Task: estimate the rVV10 result for C2H6Zn (P21/c).
Answer: V/N 9.6 Å³/atom
Experiment gives it a volume of 10.61 Å³/atom (150 K, diffraction).

Task: estimate the HISS result for BiCrCl6 (C2) (spins parallel).
Answer: calculated band gap 3.73 eV

Q: What does LDA give for RbIBr2 (R-3m) (+1.2% uniaxial strain along [0001])?
A: The electron effective mass m* is 0.70 mₑ.

Q: What does HISS give for Co6USc3Ge2 (P3m1) (ε_biax = +1% in the (0001) plane)?
A: The density of states within about 0.4 eV of the Fermi energy is 0.458 states/eV per atom, the strain energy is 0.544 meV/atom and the half-trace of the in-plane stress tensor (compression negative) is 1.708 GPa.

Task: estimate the r2SCAN result for TiMnCo6 (P4/mmm) (+1.5% biaxial strain in the (001) plane) (remark: doubtful).
Answer: density of states within about 0.2 eV of the Fermi energy 0.666 states/eV per atom, electron spin polarization in an energy window around E_F -62.23 % and largest atomic spin magnetic moment 3.395 Bohr magnetons

Task: estimate the SevenNet-0 (machine-learned potential) result for rutile-type NiF2 (remark: without LO-TO splitting).
Answer: ω_max(Γ) 458 cm-1

Task: estimate the PBEsol result for GaAl3Sr2Se8 (Pm) (using the Ba2Al3GaSe8 cell parameters) (remark: doubtful).
Answer: electron effective mass m* 0.55 mₑ

Task: estimate the r²SCAN+rVV10 result for CaBaTi2O6 (P4mm) (remark: doubtful).
Answer: electron effective mass m* 0.64 mₑ

Task: estimate the evGW0@r²SCAN result for PtHf2S2Se4 (Cm) (under uniaxial strain of +2% in the [001] direction, other dimensions fixed).
Answer: calculated min. direct gap 1.898 eV

Q: What does r2SCAN give for WCo4Rh4 (Cm) (+1% biaxial strain in the (100) plane)?
A: The net magnetization is 0.93 μB per atom.

Task: estimate the HSE12s result for XA-type CoFe2Si (ε_biax = +3% in the (001) plane).
Answer: calculated band gap 0.00 eV

Q: What does vdW-DF2 give for Al4Rh2Mn (P4/mmm)?
A: The net magnetization is 0.00 μB per atom.